MnPS3 (C2/m) was studied in r2SCAN+rVV10, where its cell volume per atom equals 20.3 Å^3/atom.
Within PBEsol, cubic SrEu3O4 (No. 221) is found to have a net magnetic moment μ of 2.61 Bohr magnetons per atom.
Within PET-OMAD-S (machine-learned potential), monoclinic Ba2LaNbO6 (No. 12) (+3% uniaxial strain along [001]) is found to have a cell volume per atom of 16.2 Å^3/atom. Measurements on unstrained Ba2LaNbO6 (C2/m) find a volume of 15.61 Å³/atom (300 K, diffraction).
cubic calcium titanate was studied in GW (G₀W₀@PBE), where its calculated band gap equals 3.36 eV. Experiment gives CaTiO3 (Pnma) a band gap of 3.4 eV (n-type).
Within HSE06, monoclinic Sc5InN6 (No. 12) is found to have a calculated band gap of 1.45 eV.
cubic CoTi2O4 (No. 227) was studied in PBEsol, where its D(E) averaged from about 0.4 eV below to about 0.4 eV above EF equals 0.701 states/eV per atom, its near-EF spin polarization equals -56.71 % and its largest atomic spin magnetic moment equals 2.099 μ_B.
monoclinic TaNbO5 (No. 6) was studied in PBE, where its ΔHf equals -2.77 eV/atom.
Within PBE, orthorhombic ordered AlSe0.5S0.5 (No. 31) (+1% uniaxial strain along [001]) is found to have a strain energy of 0.295 meV/atom and a uniaxial tensile stress (negative in compression) of 0.386 GPa.
Within MACE-MPA-0 (machine-learned potential), CoZn2Te3 (Imm2) is found to have a shear modulus (VRH average) of 19.66 GPa and a modulus of elasticity (Hill average) of 51.21 GPa.
Within LDA, InGa2Sb3 (Imm2) (remark: without LO-TO splitting) is found to have a highest optical phonon frequency at Γ of 219 cm-1.
monoclinic Nb4SiCN2 (No. 12) (+4.5% biaxial strain in the (001) plane, other dimensions held) was studied in PBE, where its D(E) averaged from about 0.2 eV below to about 0.2 eV above EF equals 0.434 states/eV per atom, its strain energy equals 82.91 meV/atom and its average of the two in-plane principal stresses (tension taken as positive) equals 19.36 GPa.
Within r²SCAN, SnGeHf2O8 (Cmm2) (at 2 GPa) is found to have a CBM effective mass of 0.43 m₀.
Within MACE-MPA-0 (machine-learned potential), trigonal Hg6SSe4Te (No. 156) (on the lattice of Cd6SSe4Te) is found to have an elastic tensor component C44 of 10.25 GPa, a polycrystalline Poisson's ratio ν (Hill average) of 0.376, a longitudinal wave velocity of the polycrystalline aggregate of 2.789 km s⁻¹, a transverse wave speed cT in a polycrystalline solid of 1.244 km s⁻¹ and a Debye temperature from elastic constants of 133.5 K.
Within MACE-MPA-0 (machine-learned potential), MnCoNi6 (P4/mmm) is found to have a shear modulus (VRH average) of 100.3 GPa, a modulus of elasticity (Hill average) of 256.7 GPa, an elastic tensor component C11 of 285.4 GPa, an elastic tensor component C12 of 152.9 GPa, an elastic tensor component C13 of 147.3 GPa and an elastic tensor component C33 of 284.3 GPa.
trigonal Hg2ZnCd3SSe5 (No. 156) was studied in PET-OMAD-S (machine-learned potential), where its elastic tensor component C44 equals 13.71 GPa, its polycrystalline Poisson's ratio ν (Hill average) equals 0.371, its longitudinal wave velocity of the polycrystalline aggregate equals 3.388 km s⁻¹, its transverse wave speed cT in a polycrystalline solid equals 1.536 km s⁻¹ and its Debye temperature from elastic constants equals 172.2 K.
monoclinic In6PAs5 (No. 8) was studied in HSE06, where its calculated band gap equals 0.50 eV.
Pt2Pd3RuSi3 (Pm) (-1.5% uniaxial strain along [100]) was studied in PET-OMat-S (machine-learned potential), where its cell volume per atom equals 14.6 Å^3/atom.
Within SevenNet-0 (machine-learned potential), monoclinic In2GaAlAs4 (No. 6) (-1% biaxial strain in the (001) plane) is found to have a strain energy of 1.457 meV/atom and an average of the two in-plane principal stresses (tension taken as positive) of -0.887 GPa.
rhombohedral Mg2AsBr (No. 160) (at 2 GPa) was studied in vdW-DF-cx, where its softest optical mode frequency at q = 0 (negative if unstable) equals 38.83 cm-1.
Within r²SCAN, a sheet of MoS2 (molybdenum disulfide) is found to have a VBM depth below vacuum of 6.11 eV.
Within PBEsol, SnSi5C6 (Cm) is found to have a CBM effective mass of 0.30 m₀.
Within LDA, Ta2S5 (Cmmm) is found to have a cell volume per atom of 23.0 Å^3/atom.
Within PBE, orthorhombic Ca2Cu3O5 (No. 71) is found to have a ΔHf of -1.48 eV/atom.
Within PBE, cubic RuSi (ruthenium monosilicide) (No. 216) is found to have a cell volume per atom of 18.8 Å^3/atom.